Formula; Symmetry; System; Theory; Remark; Result; observed
rhombohedral InGaZnO4; #160; -3% biaxial strain in the (11-20) plane, other dimensions held; HSE06 hybrid DFT; -; calculated smallest direct gap 3.242 eV; unstrained InGaZnO4 (R-3m): band gap 3.5 eV (single crystal)
AlB2-type CaSi2; P6/mmm; -; DFT (PBEsol); -; volume 19.8 A^3/atom; CaSi2 (P-3m1): volume 22.25 Å³/atom (diffraction)
monoclinic Cu4Ni; #12; -; rev-vdW-DF2; -; mean density of states in a window of roughly ±0.2 eV centred on EF 0.420 states/eV per atom; -
L12 FePt3; Pm-3m; -1.5% uniaxial strain along [110]; AM05; not the ground state; "mean density of states in a window of roughly ±0.2 eV centred on EF 1.222 states/eV per atom; ⟨vF⟩ 2.927 10⁵ m/s; spin polarization ratio near the Fermi energy -43.98 %; maximum spin magnetic moment on a single atom 3.219 μB"; unstrained FePt3 (Pm-3m): ordered moment 3.3 μB (for Fe)
tetragonal CaPtSiGe2; #107; -1.2% biaxial strain in the (110) plane; SCAN+rVV10; -; volume 18.3 A^3/atom; -
Hf2CSn MAX phase; -; -; OFR2; -; mean density of states in a window of roughly ±0.2 eV centred on EF 0.376 states/eV per atom; -
monoclinic Al4PtNi; #10; -; r2SCAN meta-GGA; -; mean density of states in a window of roughly ±0.4 eV centred on EF 0.319 states/eV per atom; -
hexagonal KBaAs; #194; -; DFT-LDA; doubtful: the gap is so narrow that the bands may be inverted; mh* (harmonic average over directions) 0.141 m_e; -
scheelite-type KTcO4; #88; -; DFT (PBEsol); -; "a-axis lattice constant 5.654 angstrom; lattice constant c 12.59 angstrom; density 3.316 g/cc; mean distance to the closest neighbouring atom 1.890 angstrom"; a = 5.654 Å (scheelite, X-ray diffraction)
orthorhombic La3PAs2; #71; -; HSE06 hybrid DFT; doubtful: the gap is so narrow that the bands may be crossed or inverted; calculated VBM–CBM gap 0.02 eV; -
monoclinic Ti3Zn2Al; #10; -; DFT (PBEsol); -; "density 5.515 g/cc; mean distance to the closest neighbouring atom 2.763 angstrom; mean Al–neighbor distance (12 nearest neighbors) 2.779 angstrom"; -
tetragonal Zr4PdHg; #123; -; DFT-LDA; -; lowest optical-branch frequency at the BZ center (negative for an imaginary mode) 77.07 cm⁻¹; -